Computed values

chalcopyrite magnesium silicon arsenide / WC / calculated minimum direct energy gap: 1.210 eV; vs experiment: band gap = 1.83 eV
wurtzite aluminum nitride (10-10) in P63mc, t_film = 10.8 Å / HSE06@PBE / calculated minimum direct energy gap: 3.948 eV; vs experiment: bulk AlN (2H, P63mc): band gap = 6.2 eV (direct)
3C-silicon carbide (110), slab thickness 4.6 Å, H-passivated / PBE0@PBE / calculated minimum direct energy gap: 4.523 eV; vs experiment: bulk SiC (3C, F-43m): smallest direct gap = 6.0 eV (298 K)
ordered Mg0.25Zn0.75S (11-20) in P3m1, t_film = 7.7 Å / HSE06@PBE / calculated minimum direct energy gap: 4.019 eV; vs experiment: Mg0.25Zn0.75S (alloy, P63mc): band gap = 3.95 eV (film, 300 K, optical transmission)
hexagonal zinc telluride in P63mc / PBE+D3(BJ) / calculated minimum direct energy gap: 1.365 eV; vs experiment: ZnTe (P63mc): band gap = 2.3 eV (nanostructure, micro-photoluminescence of single nanowires at room temperature)
alpha-molybdenum(VI) oxide in Pnma, isolated sheet, layer number N = 1 / HSE06@PBE / calculated minimum direct energy gap: 4.148 eV; vs experiment: MoO3 (orthorhombic alpha-MoO3, Pnma): smallest direct gap = 3.2 eV (nanostructure, diffuse reflectance spectroscopy)
Cs2Ni3Se4 in Fmmm, (110) surface, 5.4 Å film / PBE (remark: doubtful: the gap is so narrow that the bands may be crossed or inverted) / calculated minimum direct energy gap: 0.021 eV
ordered InTe0.5S0.5 (100) in Pmn21, t_film = 8.4 Å / HSE06@PBE / calculated minimum direct energy gap: 1.700 eV
cubic Ag2O in Pn-3m, (111) surface, 10.9 Å film / HSE06 / calculated minimum direct energy gap: 1.450 eV; vs experiment: bulk Ag2O (Pn-3m): band gap = 1.2 eV
ordered Ge0.5Si0.5O2 (110) in C2221, t_film = 15.0 Å / HSE06@PBE / calculated minimum direct energy gap: 5.992 eV
Bi2Te3 in R-3m / HSE06 / calculated minimum direct energy gap: 0.560 eV; vs experiment: smallest direct gap = 0.18 eV
ordered Hf0.5Zr0.5S2 in P2/m / HSE06@PBE / calculated minimum direct energy gap: 1.813 eV